Calculated properties

With RPA@r²SCAN, we obtain for CdB₂GeO₆ in R3̄ a ΔHf of -2.2 eV atom⁻¹.
With PBEsol+SOC, we obtain for CrVTiN3 in P3m1 (remark: not the ground state) a theoretical Eg of 0.0 eV.
Calculations on Pt₃Ag₇ in C2/m (ε_biax = +0.75% in the (001) plane) with r2SCAN yield an electronic DOS in a window of about ±0.2 eV centered on the Fermi energy of 0.315 states/eV per atom, an E(ε) − E(0) of 0.924 meV/atom and a mean in-plane stress σ∥ (positive = tensile) of 1.318 GPa.
With HSE06+D3(BJ), we obtain for C₃₂H₂₂Br₂O₂ in P1̄ a min. optical phonon freq. at Γ (imag. as negative) of 20.08 cm^-1.
With r²SCAN+rVV10, we obtain for TiMoReSe₆ in Cm (keeping the TiMoReS₆ lattice) an avg. NN distance rNN of 2.478 Å and an average distance from the Se site to its 3 nearest neighbors of 2.486 Å.
With vdW-DF-C09, we obtain for CsYHgSe₃ in Cmcm (ε_[010] = +0.75%, uniaxial) a theoretical lowest direct band-gap energy E_dir of 1.490 eV. In the lab, unstrained CsYHgSe3 (orthorhombic, Cmcm) shows a band gap of 2.54 eV (single crystal, (001) face, measured on (001) crystal face).
Calculations on Y₆In₃O₂ in I4/mmm with HSE06 yield a bulk modulus K of 68 GPa.
With PET-OMat-S (machine-learned potential), we obtain for face-centered cubic gold (ε_[110] = +2.4%, uniaxial) an E(ε) − E(0) of -0.103 meV/atom and a uniaxial stress (tension positive) of -0.029 GPa.
With HSE06+D3, we obtain for AsOF in Cc (under 2 GPa) a distance from F to its farthest first-shell neighbor of 1.787 Å and a relative volume change of -12.06 %.
With MS2, we obtain for La₂YScO₆ in P6̄m2 a V/N of 20 Å³/atom.
With GLLB-SC, we obtain for Ag3PS4 in I-42m (-3% biaxial strain in the (001) plane) a theoretical Eg of 2.2 eV. Experiment gives unstrained Ag3PS4 (Pmn21) a band gap of 2.43 eV (powder, diffuse reflectance).
Calculations on rhodium pernitride in Pnnm (ε_[010] = +1.6%, uniaxial) with LDA yield an electronic DOS in a window of about ±0.2 eV centered on the Fermi energy of 0.532 states/eV per atom.
With r2SCAN, we obtain for InGa₂B₂Bi₅ in R3m (ε_biax = +1.2% in the (0001) plane) an electronic DOS in a window of about ±0.2 eV centered on the Fermi energy of 0.170 states/eV per atom and a mean in-plane stress σ∥ (positive = tensile) of 1.041 GPa.
Calculations on MnV₅B₈ in C2 with PET-OMat-S (machine-learned potential) yield a V/N of 8 Å³/atom.
Calculations on WMo₂TaO₈ in P2/m with OFR2 yield an electronic DOS in a window of about ±0.4 eV centered on the Fermi energy of 0.434 states/eV per atom.
With PET-OMat-S (machine-learned potential), we obtain for FeCuSb₂O₆ in R3 a bulk modulus K of 59 GPa.
With mBEEF, we obtain for Fe₅Al₂ in R3̄m a net magnetic moment μ of 1.6 Bohr magnetons per atom.
With r²SCAN+rVV10, we obtain for Mg₂HfZrRh₂Ga₂ in Fmm2 (remark: doubtful: it includes the strain energy of another functional's geometry) a ΔHf of -0.6 eV atom⁻¹.
Calculations on MoFeCo₄Al₂ in R3̄m with AM05 yield an electronic DOS in a window of about ±0.2 eV centered on the Fermi energy of 0.754 states/eV per atom, a degree of spin polarisation around EF of 0.23 % and a largest local magnetic moment (spin contribution) of 2.808 μ_B.
With Hartree-Fock, we obtain for Cd₂SnGeP₂As₂ in C2 a theoretical lowest direct band-gap energy E_dir of 6.540 eV.
Calculations on ScSeF in Pmmn with evGW@r²SCAN yield a theoretical lowest direct band-gap energy E_dir of 4.242 eV.
With r²SCAN+D3(BJ), we obtain for bismuth telluride in C2/m (under 1 GPa) an electronic DOS in a window of about ±0.2 eV centered on the Fermi energy of 0.035 states/eV per atom.
Calculations on Li4Ba2SrCaP4 in C2/m (+1.5% uniaxial strain along [100]) with HSE06 yield a theoretical Eg of 1.6 eV.
Calculations on Hf2Ge in I4/mcm (+1.5% uniaxial strain along [001]) with PBEsol yield a V/N of 19 Å³/atom.
With PBEsol, we obtain for Fe₃AlN₄ in R3m (ε_biax = -1.2% in the (0001) plane) (remark: doubtful) a net magnetic moment μ of 0.0 Bohr magnetons per atom.
With HSE06, we obtain for Os4O5 in Cmcm an electronic DOS in a window of about ±0.4 eV centered on the Fermi energy of 0.400 states/eV per atom.
Calculations on MgNi2Ga in Pm-3m with MACE-MPA-0 (machine-learned potential) yield a V/N of 13 Å³/atom.
Calculations on MgAl₂Se₄ in Ima2 (C2-ordered) with PET-OMat-S (machine-learned potential) yield a transverse wave speed cT in a polycrystalline solid of 2.402 km/s and a Debye temperature (elastic) of 269.6 K.
With WC, we obtain for GeHf₅N₈ in F4̄3m a theoretical Eg of 0.6 eV.
With PBE0@PBE, we obtain for NaO₄Cl in P4₂/nmc a theoretical Eg of 7.9 eV.
Calculations on FePdNi₄ in C2/m with MACE-MPA-0 (machine-learned potential) (remark: without LO-TO splitting) yield a highest Γ-point phonon frequency of 242 cm^-1.
Calculations on CsTl2NbSe4 in I-42m with HSE06 yield a theoretical lowest direct band-gap energy E_dir of 3.012 eV.